Q: What does r2SCAN give for Cs2CaCd2Se4 (C2/m) (-2% biaxial strain in the (010) plane) (remark: without LO-TO splitting)?
A: The highest zone-center phonon frequency is 215 cm-1.

Q: What does PBEsol give for CaMoSe4 (I41/a) (remark: without LO-TO splitting)?
A: The highest zone-center phonon frequency is 336 cm-1.

Q: What does PBEsol give for NbTiC (P4/nmm) (remark: without LO-TO splitting)?
A: The highest zone-center phonon frequency is 607 cm-1.

Task: estimate the PBEsol result for Mo2CSi (Imm2) (remark: without LO-TO splitting).
Answer: highest zone-center phonon frequency 545 cm-1

Task: estimate the HSE06 result for tetragonal Pd1 Sb3 Ta2 (#115) (remark: without LO-TO splitting).
Answer: highest zone-center phonon frequency 201 cm-1

Q: What does PET-OMAD-S (machine-learned potential) give for Ca4SSe3 (P4/mmm) (remark: without LO-TO splitting)?
A: The highest zone-center phonon frequency is 260 cm-1.

Task: estimate the r2SCAN result for MgZn2O3 (Cmc21) (remark: without LO-TO splitting).
Answer: highest zone-center phonon frequency 607 cm-1

Q: What does PBEsol give for tetragonal Ag2 Hg1 S4 Si1 (#121) (remark: without LO-TO splitting)?
A: The highest zone-center phonon frequency is 496 cm-1.

Task: estimate the r2SCAN result for wurtzite indium(III) arsenide (#186) (+1.6% uniaxial strain parallel to [0001]) (remark: without LO-TO splitting).
Answer: highest zone-center phonon frequency 210 cm-1
When InAs (P63mc) is measured, the highest zone-centre phonon is 217.2 cm⁻¹ (nanostructure, 78 K, Raman scattering).

Q: What does r2SCAN give for trigonal Bi1 Br6 K1 Mg1 (#149) (remark: without LO-TO splitting)?
A: The highest zone-center phonon frequency is 232 cm-1.

Q: What does PBEsol give for trigonal K1 S1 Sc1 Se1 (#156) (remark: without LO-TO splitting)?
A: The highest zone-center phonon frequency is 314 cm-1.

Task: estimate the r2SCAN result for tetragonal Cd1 Mg4 S4 Se1 (#119) (remark: without LO-TO splitting).
Answer: highest zone-center phonon frequency 401 cm-1